Relaxed structures from a DFT study of interstitial Ni in Ga2O3 (C2/m)

They can include metastable forms, forms that only their symmetry keeps from distorting, and reference structures, such as a clean host or a free molecule. Many lattices were held, and may come from another functional.

A supercell with the defect (36 Ga, 1 Ni and 54 O atoms, charge +2, net moment 2 μB), relaxed in r2SCAN:
91
Lattice="0 9.1397 0 7.5287 4.5699 -5.651 -10.8849 0 -5.6579" pbc="T T T"
Ni -3.126 4.572 -11.148
O -3.672 6.034 -9.92
O -3.614 9.142 -9.92
O -3.672 12.252 -9.919
Ga -2.631 7.58 -9.626
Ga -2.632 10.705 -9.626
O -5.727 4.573 -9.067
O 0.194 6.092 -9.089
O -5.895 7.622 -9.098
O 0.165 9.143 -9.076
O -5.894 10.664 -9.098
O 0.194 12.193 -9.088
Ga -3.703 4.574 -8.694
O -2.233 7.577 -7.843
O -2.233 10.706 -7.843
O -2.172 4.571 -7.744
Ga 0.683 6.099 -7.323
Ga -5.399 7.604 -7.325
Ga 0.703 9.143 -7.326
Ga -5.399 10.68 -7.325
Ga 0.683 12.186 -7.322
O -4.462 3.172 -7.15
Ga -5.724 4.573 -7.181
O -4.46 5.973 -7.15
O 1.665 4.573 -7.027
O 1.697 7.616 -7.036
O -4.439 9.142 -7.03
O 1.697 10.67 -7.035
Ga -8.555 1.507 -6.779
Ga -8.554 7.636 -6.778
Ga 3.542 4.571 -6.699
Ga 3.602 7.629 -6.728
Ga -2.539 9.142 -6.73
Ga 3.602 10.654 -6.728
Ga -2.501 3.043 -6.595
Ga -8.779 4.571 -6.649
Ga -2.499 6.101 -6.595
O -0.661 9.142 -6.053
O -6.724 1.587 -6.023
O -0.623 3.046 -5.984
O 5.551 4.572 -6.002
O -0.622 6.098 -5.984
O -6.723 7.556 -6.022
O 5.497 7.606 -6.009
O 5.498 10.678 -6.009
O -6.927 4.573 -5.899
O -8.745 9.142 -5.482
O -8.885 3.005 -5.322
O -8.885 6.14 -5.322
O 3.422 6.066 -5.283
O -2.74 7.592 -5.31
O 3.468 9.142 -5.329
O -2.741 10.693 -5.311
O 3.422 12.219 -5.282
O -2.691 4.572 -5.223
Ga -0.805 7.601 -4.675
Ga -0.805 10.684 -4.675
Ga -6.995 3.029 -4.561
Ga -6.995 6.116 -4.56
Ga 5.257 6.168 -4.648
Ga -7.002 9.142 -4.585
Ga 5.358 9.142 -4.595
Ga 5.257 12.118 -4.648
Ga -0.818 4.573 -4.537
O -5.059 3.053 -4.303
O 1.083 4.572 -4.267
O -5.059 6.09 -4.303
O 1.088 7.634 -4.269
O -5.071 9.141 -4.263
O 1.087 10.649 -4.27
Ga -4.071 1.522 -3.983
Ga 2.057 3.045 -3.984
Ga -4.072 4.572 -3.973
Ga 2.058 6.099 -3.984
Ga -4.07 7.621 -3.984
Ga 2.121 9.142 -4.046
O -1.305 9.143 -3.619
O -1.148 3.011 -3.431
O -1.149 6.135 -3.431
O 2.669 9.141 -2.307
O -3.554 1.509 -2.203
O 2.575 3.082 -2.212
O -3.551 4.572 -2.219
O 2.575 6.06 -2.212
O -3.554 7.634 -2.203
Ga -0.9 9.142 -1.914
Ga -0.692 3.016 -1.661
Ga -0.693 6.128 -1.661
O 0.267 1.423 -1.379
O 0.252 4.573 -1.382
O 0.267 7.722 -1.379

A supercell with the defect (64 Ga, 1 Ni and 96 O atoms, charge +2, net moment 2 μB), relaxed in r2SCAN:
161
Lattice="0 -12.1863 0 10.8849 0 5.6579 -2.7817 -6.0931 11.3065" pbc="T T T"
Ni 0.211 -12.186 0.155
O -0.307 -10.72 1.396
O -0.268 -7.664 1.387
O -0.268 -4.523 1.387
O -0.306 -1.465 1.397
Ga 0.765 -9.191 1.685
Ga 0.681 -6.093 1.663
Ga 0.765 -2.995 1.685
O 3.559 -10.659 2.206
O 3.556 -7.632 2.215
O 3.556 -4.555 2.215
O 3.559 -1.527 2.206
Ga -0.343 -12.186 2.617
O 1.165 -6.093 3.434
O 1.137 -9.187 3.478
O 1.137 -2.999 3.478
O 1.176 -12.186 3.583
Ga 4.024 -10.655 3.981
Ga 4.052 -7.618 3.987
Ga 4.052 -4.569 3.987
Ga 4.024 -1.532 3.981
O 5.006 -12.186 4.28
O 5.048 -9.147 4.278
O 5.05 -6.093 4.27
O 5.048 -3.039 4.278
Ga 6.88 -12.186 4.608
Ga 6.95 -9.126 4.575
Ga 0.833 -7.616 4.593
Ga 6.962 -6.093 4.609
Ga 0.833 -4.571 4.593
Ga 6.95 -3.06 4.576
Ga 0.865 -13.721 4.739
Ga 0.864 -10.652 4.739
O 2.734 -13.716 5.343
O 8.917 -12.186 5.314
O 2.734 -10.657 5.343
O 8.852 -9.154 5.289
O 2.709 -7.63 5.294
O 8.862 -6.093 5.32
O 2.709 -4.557 5.294
O 8.852 -3.032 5.289
O 6.782 -10.704 6.028
O 0.634 -9.148 6.027
O 6.811 -7.627 6.001
O 0.663 -6.093 5.976
O 6.812 -4.559 6.002
O 0.634 -3.039 6.027
O 6.782 -1.482 6.028
O 0.646 -12.186 6.094
Ga 8.617 -10.587 6.652
Ga 2.561 -9.131 6.726
Ga 8.704 -7.608 6.702
Ga 2.553 -6.093 6.7
Ga 8.704 -4.579 6.702
Ga 2.561 -3.056 6.726
Ga 8.617 -1.599 6.652
Ga 2.549 -12.186 6.763
O -1.711 -13.703 6.986
O -1.711 -10.669 6.986
O 4.473 -9.141 7.04
O -1.713 -7.608 7.026
O 4.472 -6.093 7.015
O -1.712 -4.578 7.026
O 4.474 -3.046 7.04
O 4.452 -12.186 7.063
Ga -0.725 -15.231 7.312
Ga -0.726 -9.141 7.312
Ga 5.47 -7.615 7.308
Ga -0.686 -6.093 7.253
Ga 5.47 -4.572 7.309
Ga 5.436 -13.708 7.354
Ga -0.723 -12.187 7.364
Ga 5.436 -10.665 7.354
O 2.18 -13.723 7.881
O 8.53 -12.186 7.902
O 2.18 -10.65 7.881
O 8.321 -9.138 7.861
O 2.207 -7.614 7.861
O 8.359 -6.094 7.856
O 2.207 -4.573 7.861
O 8.322 -3.049 7.861
O -0.139 -6.093 8.991
O -0.258 -15.232 9.085
O 5.978 -13.664 9.12
O -0.247 -12.186 9.127
O 5.978 -10.708 9.12
O -0.258 -9.141 9.085
O 5.946 -7.632 9.082
O 5.946 -4.554 9.082
Ga 8.812 -9.157 9.63
Ga 2.708 -7.62 9.633
Ga 8.829 -6.093 9.624
Ga 2.708 -4.567 9.633
Ga 8.813 -3.03 9.631
Ga 2.625 -13.719 9.659
Ga 2.625 -10.654 9.659
O 9.77 -13.598 9.825
Ga 8.514 -12.187 9.791
O 9.77 -10.775 9.825
O 3.674 -15.21 9.914
O 3.614 -12.186 9.937
O 3.674 -9.163 9.913
O 9.797 -7.636 9.94
O 3.689 -6.093 9.915
O 9.797 -4.551 9.94
Ga -0.457 -16.783 10.188
Ga 5.569 -15.222 10.247
Ga 5.569 -9.151 10.247
Ga -0.457 -7.59 10.188
Ga 5.585 -6.093 10.218
Ga -0.585 -13.718 10.285
Ga 5.473 -12.186 10.32
Ga -0.586 -10.654 10.285
O 1.374 -16.729 10.937
O 7.473 -15.198 10.939
O 7.473 -9.174 10.939
O 1.374 -7.643 10.937
O 7.469 -6.093 10.897
O 1.298 -13.717 10.965
O 1.297 -10.655 10.965
O 7.328 -12.186 11.09
O -0.66 -6.093 11.487
O -0.746 -15.269 11.641
O -0.747 -9.103 11.641
O 5.394 -7.643 11.624
O 5.394 -4.543 11.624
O 5.37 -13.725 11.688
O -0.758 -12.186 11.671
O 5.37 -10.647 11.688
Ga 7.291 -7.642 12.254
Ga 7.291 -4.544 12.253
Ga 1.157 -15.244 12.35
Ga 7.235 -13.722 12.439
Ga 1.121 -12.186 12.377
Ga 7.235 -10.649 12.438
Ga 1.157 -9.128 12.35
Ga 1.112 -6.093 12.373
O 3.06 -15.247 12.707
O 3.035 -12.186 12.688
O 3.06 -9.125 12.707
O 3.058 -6.093 12.693
Ga 4.073 -16.765 12.961
Ga 4.023 -13.711 12.985
Ga 4.023 -10.661 12.985
Ga 4.073 -7.607 12.962
O 6.799 -6.093 13.327
O 6.942 -15.277 13.53
O 6.942 -9.095 13.531
O 6.91 -12.186 13.575
O 4.542 -13.704 14.749
O 4.542 -10.667 14.75
O 4.557 -16.779 14.761
O 4.557 -7.593 14.761
Ga 7.184 -6.092 15.036
Ga 7.428 -15.262 15.303
Ga 7.416 -12.186 15.333
Ga 7.428 -9.109 15.303
O 8.354 -16.868 15.585
O 8.395 -13.728 15.587
O 8.395 -10.643 15.587
O 8.354 -7.504 15.585

A supercell with the defect (36 Ga, 1 Ni and 54 O atoms, charge +2, net moment 2 μB), relaxed in HSE06:
91
Lattice="0 9.1259 0 7.529 4.563 -5.6313 -10.8985 0 -5.6559" pbc="T T T"
Ni -3.122 4.563 -11.125
O -3.681 6.016 -9.894
O -3.623 9.125 -9.903
O -3.681 12.234 -9.895
Ga -2.649 7.564 -9.609
Ga -2.649 10.686 -9.609
O 0.211 6.08 -9.064
O -5.887 7.606 -9.08
O 0.185 9.126 -9.052
O -5.886 10.646 -9.08
O 0.211 12.173 -9.064
O -5.731 4.563 -9.043
Ga -3.718 4.561 -8.672
O -2.256 7.563 -7.831
O -2.256 10.688 -7.831
O -2.199 4.562 -7.721
Ga 0.69 6.088 -7.301
Ga -5.396 7.591 -7.313
Ga 0.707 9.126 -7.304
Ga -5.397 10.662 -7.313
Ga 0.69 12.165 -7.301
Ga -5.724 4.564 -7.159
O -4.472 3.166 -7.132
O -4.472 5.962 -7.132
O 1.661 4.564 -7.005
O 1.694 7.603 -7.015
O -4.446 9.127 -7.016
O 1.694 10.65 -7.015
Ga -8.553 1.501 -6.776
Ga -8.552 7.625 -6.776
Ga 3.537 4.563 -6.682
Ga 3.602 7.617 -6.715
Ga -2.544 9.126 -6.722
Ga 3.601 10.635 -6.715
Ga -2.5 3.034 -6.581
Ga -8.795 4.563 -6.64
Ga -2.5 6.091 -6.581
O -0.666 9.125 -6.051
O -6.728 1.59 -6.028
O -0.625 3.034 -5.979
O 5.555 4.563 -5.99
O -0.625 6.091 -5.979
O -6.728 7.536 -6.027
O 5.498 7.589 -5.997
O 5.498 10.663 -5.997
O -6.941 4.564 -5.903
O -8.738 9.126 -5.482
O -8.892 2.998 -5.305
O -8.893 6.128 -5.305
O 3.426 6.052 -5.257
O -2.742 7.574 -5.293
O 3.471 9.126 -5.308
O -2.742 10.678 -5.294
O 3.426 12.2 -5.257
O -2.687 4.563 -5.2
Ga -0.801 7.586 -4.664
Ga -0.801 10.667 -4.664
Ga -6.999 3.023 -4.553
Ga -6.999 6.104 -4.553
Ga 5.258 6.155 -4.631
Ga -7.007 9.126 -4.576
Ga 5.361 9.126 -4.576
Ga 5.258 12.097 -4.631
Ga -0.817 4.563 -4.518
O -5.06 3.048 -4.301
O 1.085 4.563 -4.26
O -5.06 6.077 -4.3
O 1.093 7.62 -4.268
O -5.072 9.126 -4.264
O 1.093 10.631 -4.269
Ga -4.081 1.518 -3.983
Ga 2.051 3.039 -3.976
Ga -4.08 4.563 -3.972
Ga 2.052 6.087 -3.976
Ga -4.081 7.607 -3.983
Ga 2.116 9.126 -4.041
O -1.285 9.127 -3.612
O -1.127 3.004 -3.418
O -1.127 6.123 -3.418
O 2.655 9.126 -2.308
O -3.575 1.505 -2.205
O 2.549 3.072 -2.206
O -3.571 4.563 -2.221
O 2.55 6.054 -2.206
O -3.576 7.621 -2.205
Ga -0.897 9.127 -1.912
Ga -0.682 3.008 -1.651
Ga -0.683 6.119 -1.651
O 0.261 1.415 -1.371
O 0.251 4.564 -1.37
O 0.261 7.713 -1.372

A supercell with the defect (36 Ga, 1 Ni and 54 O atoms, charge +2, net moment 2 μB), relaxed in PBEsol:
91
Lattice="0 9.148 0 7.5225 4.574 -5.6366 -10.8866 0 -5.6577" pbc="T T T"
Ni -3.143 4.573 -11.139
O -3.672 6.043 -9.921
O -3.617 9.147 -9.907
O -3.672 12.25 -9.923
Ga -2.633 7.588 -9.614
Ga -2.634 10.706 -9.614
O -5.717 4.574 -9.056
O 0.18 6.094 -9.072
O -5.905 7.627 -9.087
O 0.157 9.149 -9.059
O -5.904 10.67 -9.087
O 0.18 12.204 -9.072
Ga -3.688 4.572 -8.708
O -2.226 7.581 -7.834
O -2.226 10.713 -7.834
O -2.172 4.572 -7.737
Ga 0.683 6.103 -7.31
Ga -5.399 7.612 -7.318
Ga 0.703 9.149 -7.312
Ga -5.399 10.686 -7.318
Ga 0.683 12.195 -7.31
Ga -5.707 4.576 -7.168
O -4.46 3.164 -7.141
O -4.459 5.986 -7.139
O 1.66 4.575 -7.014
O 1.693 7.62 -7.022
O -4.44 9.149 -7.022
O 1.693 10.677 -7.021
Ga -8.552 1.505 -6.779
Ga -8.551 7.643 -6.778
Ga 3.535 4.573 -6.69
Ga 3.6 7.634 -6.719
Ga -2.54 9.147 -6.725
Ga 3.599 10.66 -6.719
Ga -2.503 3.044 -6.588
Ga -8.774 4.574 -6.648
Ga -2.504 6.103 -6.588
O -6.723 1.578 -6.013
O -0.624 3.047 -5.973
O 5.551 4.573 -5.984
O -0.624 6.1 -5.973
O -6.722 7.568 -6.012
O 5.494 7.613 -5.995
O -0.661 9.147 -6.04
O 5.493 10.682 -5.995
O -6.92 4.574 -5.895
O -8.757 9.148 -5.482
O -8.879 3.008 -5.319
O -8.879 6.141 -5.319
O 3.418 6.069 -5.271
O -2.74 7.599 -5.303
O 3.464 9.148 -5.319
O -2.74 10.699 -5.303
O 3.418 12.229 -5.271
O -2.692 4.574 -5.213
Ga -0.805 7.606 -4.663
Ga -0.805 10.692 -4.662
Ga -6.993 3.029 -4.552
Ga -6.993 6.12 -4.552
Ga 5.253 6.172 -4.634
Ga -7.003 9.149 -4.58
Ga 5.356 9.148 -4.58
Ga 5.253 12.125 -4.635
Ga -0.819 4.575 -4.524
O -5.057 3.052 -4.301
O 1.083 4.574 -4.258
O -5.057 6.094 -4.3
O 1.088 7.639 -4.256
O -5.07 9.147 -4.255
O 1.087 10.656 -4.256
Ga -4.072 1.52 -3.979
Ga 2.053 3.045 -3.973
Ga -4.076 4.573 -3.968
Ga 2.054 6.102 -3.973
Ga -4.072 7.627 -3.979
Ga 2.12 9.147 -4.036
O -1.315 9.15 -3.61
O -1.152 3.012 -3.422
O -1.153 6.138 -3.422
O 2.685 9.147 -2.304
O -3.544 1.508 -2.201
O 2.586 3.082 -2.207
O -3.544 4.573 -2.219
O 2.588 6.064 -2.207
O -3.545 7.638 -2.201
Ga -0.889 9.149 -1.909
Ga -0.686 3.018 -1.655
Ga -0.686 6.132 -1.655
O 0.277 1.427 -1.375
O 0.256 4.576 -1.379
O 0.277 7.724 -1.376
